Relaxed structures from a DFT study of vanadium (V, which isn't a vacancy) on Cu's site in Cu2O (Pn-3m)

They can include metastable forms and reference structures, such as a clean host or a free molecule. Learned potentials proposed many of the starting structures, and made any amorphous part.

A periodic cell (35 Cu, 18 O and 1 V atoms, charge -1, net moment 1 μB), relaxed in DD-RSH-CAM:
54
Lattice="0 -4.2466 -8.4931 -8.4931 0 4.2466 -4.2466 8.4931 0" pbc="T T T"
O -3.15 1.099 -7.433
Cu -4.327 2.175 -6.46
Cu -6.352 4.202 -6.41
Cu -4.272 -2.103 -6.328
Cu -2.167 0.026 -6.326
O -9.242 3.069 -5.429
O -5.367 -1.066 -5.27
O -1.153 -1.003 -5.185
O -5.327 3.162 -5.232
Cu -8.55 0.002 -4.278
Cu -10.433 2.067 -4.309
Cu -8.427 4.201 -4.281
Cu -6.49 -2.083 -4.221
Cu -4.306 0.018 -4.217
Cu -6.394 2.09 -4.18
Cu -2.238 2.111 -4.25
Cu -4.327 4.271 -4.162
Cu -2.202 -2.042 -4.078
O -7.629 -3.121 -3.19
O -7.49 1.017 -3.15
O -3.235 1.042 -3.13
O -7.576 5.333 -3.135
Cu -8.59 2.111 -2.151
Cu -4.277 2.152 -2.118
Cu -10.78 4.283 -2.147
Cu -6.421 4.346 -2.088
Cu -4.722 6.489 -2.091
Cu -8.617 -2.064 -2.043
Cu -4.336 -2.091 -2.032
Cu -6.445 -0.003 -2.037
Cu -2.195 -0.176 -1.937
O -9.711 3.166 -1.135
O -5.311 3.272 -1.084
O -5.391 -1.048 -0.954
V -0.2 -0.049 -0.072
Cu -2.162 2.137 -0.062
Cu -8.565 4.174 -0.112
Cu -4.242 0.019 0.039
Cu -6.348 2.176 -0.027
Cu -4.24 4.329 -0.018
Cu -6.302 6.654 -0.012
Cu -8.522 0.046 0.096
Cu -10.734 6.392 0.093
O -7.359 5.17 0.83
O -7.358 1.108 1.06
O -3.178 1.131 1.089
O -11.832 5.379 1.149
Cu -6.124 0.002 2.042
Cu -6.372 4.192 2.042
Cu -8.313 6.231 1.956
Cu -8.511 2.098 2.095
Cu -10.703 4.291 2.109
O -9.596 3.186 3.109
O -11.883 7.574 3.216

A periodic cell (35 Cu, 18 O and 1 V atoms, charge +1, net moment 1 μB), relaxed in DD-RSH-CAM with forces of up to 0.20 eV/Å left:
54
Lattice="0 -4.2466 -8.4931 -8.4931 0 4.2466 -4.2466 8.4931 0" pbc="T T T"
O -3.156 1.075 -7.499
Cu -4.26 2.122 -6.44
Cu -6.382 4.236 -6.438
Cu -4.293 -2.135 -6.325
Cu -2.185 0.022 -6.324
O -9.301 3.079 -5.391
O -5.314 3.185 -5.366
O -5.354 -1.074 -5.24
O -1.148 -1.009 -5.196
Cu -10.505 2.05 -4.38
Cu -8.585 0.088 -4.271
Cu -6.376 2.137 -4.251
Cu -8.422 4.233 -4.279
Cu -6.467 -2.115 -4.199
Cu -4.277 0.008 -4.199
Cu -2.176 2.124 -4.247
Cu -4.337 4.271 -4.234
Cu -2.197 -2.052 -4.108
O -7.627 -3.157 -3.178
O -7.497 1.08 -3.196
O -3.191 1.054 -3.149
O -7.537 5.34 -3.126
Cu -8.564 2.147 -2.153
Cu -4.335 -2.096 -2.051
Cu -6.468 0.019 -2.077
Cu -4.28 2.117 -2.135
Cu -10.753 4.3 -2.093
Cu -6.415 4.301 -2.091
Cu -4.72 6.45 -2.108
Cu -8.629 -2.102 -2.034
Cu -2.228 -0.161 -1.929
O -9.642 3.197 -1.104
O -5.35 3.183 -1.083
O -5.423 -1.064 -1.001
Cu -6.433 6.606 -0.196
V -0.203 0.011 -0.102
Cu -2.183 2.146 -0.062
Cu -8.481 4.194 -0.064
Cu -4.303 0.005 0.015
Cu -6.392 2.123 0.019
Cu -4.284 4.257 -0.024
Cu -8.542 0.026 0.11
Cu -10.759 6.384 0.064
O -7.298 5.216 0.906
O -7.433 1.088 1.137
O -3.213 1.104 1.051
O -11.848 5.35 1.116
Cu -8.304 6.295 1.975
Cu -6.198 -0.003 2.083
Cu -6.349 4.184 2.082
Cu -10.731 4.275 2.086
Cu -8.526 2.129 2.169
O -9.612 3.246 3.15
O -11.875 7.405 3.346

A periodic cell (36 Cu and 18 O atoms), relaxed in DD-RSH-CAM:
54
Lattice="0 -4.2466 -8.4931 -8.4931 0 4.2466 -4.2466 8.4931 0" pbc="T T T"
O -3.156 1.059 -7.434
Cu -4.219 -2.129 -6.364
Cu -2.11 -0.003 -6.36
Cu -4.224 2.11 -6.366
Cu -6.347 4.234 -6.364
O -5.289 -1.068 -5.314
O -1.063 -1.067 -5.286
O -9.534 3.166 -5.321
O -5.3 3.154 -5.307
Cu -10.591 2.113 -4.253
Cu -4.242 4.228 -4.252
Cu -8.476 -4.229 -4.231
Cu -6.352 -2.114 -4.239
Cu -2.127 -2.135 -4.234
Cu -8.483 -0.009 -4.248
Cu -4.233 -0.011 -4.236
Cu -6.366 2.097 -4.246
Cu -2.122 2.105 -4.236
Cu -8.492 4.237 -4.244
O -7.416 -3.163 -3.167
O -7.425 1.046 -3.175
O -3.179 1.05 -3.162
O -7.438 5.3 -3.173
Cu -8.486 -2.118 -2.102
Cu -6.356 -0.003 -2.108
Cu -2.107 -0.002 -2.1
Cu -8.492 2.105 -2.12
Cu -4.239 2.121 -2.111
Cu -10.613 4.247 -2.115
Cu -6.372 4.244 -2.115
Cu -8.486 6.37 -2.107
Cu -4.232 6.369 -2.121
O -9.56 3.163 -1.063
O -5.301 3.19 -1.058
O -5.292 -1.057 -1.042
O -5.278 7.435 -1.049
Cu -8.479 -0.008 0.013
Cu -4.223 0.002 0.018
Cu -6.355 2.123 0.006
Cu -2.099 2.121 0
Cu -8.487 4.226 -0.007
Cu -4.231 4.251 0.001
Cu -10.606 6.365 0.005
Cu -6.346 6.362 -0.002
O -7.416 5.29 1.047
O -7.408 1.055 1.068
O -3.15 1.061 1.074
O -11.678 5.298 1.052
Cu -6.342 -0.011 2.114
Cu -8.474 2.118 2.124
Cu -10.611 4.24 2.111
Cu -6.356 4.232 2.113
Cu -8.477 6.347 2.111
O -9.545 3.184 3.172
